Computed values

With GGA-PBEsol, we obtain for Ca$_2$BiH$_2$ (space group I4/mmm) a mean atomic volume of 19.0 Å³/atom.
Calculations on LiY$_3$SiSe$_6$S (space group P6$_3$) with r²SCAN yield a mean atomic volume of 22.5 Å³/atom.
Calculations on OsSiTe (space group Pmn2$_1$) with r²SCAN yield a mean atomic volume of 18.8 Å³/atom.
Calculations on LuCoAl$_5$ (space group P4/mmm) with r²SCAN yield a mean atomic volume of 16.5 Å³/atom.
With r2SCAN+rVV10, we obtain for BaIBr (space group R3m) a mean atomic volume of 44.6 Å³/atom.
With r²SCAN, we obtain for weberite-type La3TaO7 (space group Cmcm) a mean atomic volume of 15.0 Å³/atom.
With r²SCAN, we obtain for NaAs (space group P2$_1$/c) a mean atomic volume of 23.4 Å³/atom.
Calculations on GaGeP (space group P3m1) with r²SCAN yield a mean atomic volume of 21.1 Å³/atom.
Calculations on Cs2MoS4 (space group Pnma) with r2SCAN+rVV10 yield a mean atomic volume of 32.7 Å³/atom. In the lab, it shows a volume of 33.24 Å³/atom (diffraction).
With rev-vdW-DF2, we obtain for (NO$_2$)H$_2$F$_2$(HF$_2$) (space group C2/m) a mean atomic volume of 11.3 Å³/atom.
Calculations on Bi$_2$CdTe$_4$ (space group R$\bar{3}$m) with r2SCAN+rVV10 yield a mean atomic volume of 32.9 Å³/atom.
Calculations on MgCo$_6$P$_4$ (space group P$\bar{6}$m2) with r²SCAN yield a mean atomic volume of 11.2 Å³/atom. Experiment gives it a volume of 11.62 Å³/atom (diffraction).
With r²SCAN, we obtain for YbIn2Sn (space group P4/mmm) a mean atomic volume of 24.9 Å³/atom.
Calculations on PbSn$_2$Cl$_6$ (space group P2$_1$2$_1$2$_1$) with r2SCAN+rVV10 yield a mean atomic volume of 25.9 Å³/atom.
With r²SCAN, we obtain for Li$_4$ScAl$_3$ (space group Im$\bar{3}$m) a mean atomic volume of 16.7 Å³/atom.
With r²SCAN, we obtain for Sr$_5$Ca$_4$C$_9$S$_3$ (space group P2$_1$) a mean atomic volume of 19.3 Å³/atom.